DFT results

- CoFe [C2/m]: DFT (PBEsol) volume 10 Å³ per atom [measured: CoFe (Pm-3m): volume = 11.66 Å³/atom (diffraction)]
- Te5Zr [Cmcm], +0.75% uniaxial deformation along [001]: r²SCAN+D3(BJ) volume 34 Å³ per atom
- D019 Fe3Ge [P63/mmc], -1.2% uniaxial strain along [0001]: DFT (r2SCAN) volume 12 Å³ per atom [measured: unstrained Fe3Ge (P63/mmc): volume = 12.21 Å³/atom (diffraction)]
- V7Ru [I4/mmm]: DFT (PBEsol) volume 13 Å³ per atom
- Ba3NiO4 [R-3c]: PET-OMat-S (machine-learned potential) volume 19 Å³ per atom
- Al4CoCu2 [C2/m], +2% (001) biaxial strain: hybrid DFT (HSE06) volume 14 Å³ per atom
- PtNi [Pmmn], +2% uniaxial strain along [001]: DFT (PBEsol) volume 13 Å³ per atom
- CoMo5Ti2 [Pmmm]: DFT (PBEsol) volume 15 Å³ per atom
- rock salt SY: DFT (PBEsol) volume 20 Å³ per atom [measured: volume = 20.65 Å³/atom (diffraction)]
- CoNi2Si4W2 [P3m1]: DFT (PBEsol) volume 14 Å³ per atom
- AsCdI [P21/m], +1.5% (001) biaxial strain: rVV10 volume 35 Å³ per atom
- S5SeZn6 [P31m]: DFT (PBEsol) volume 20 Å³ per atom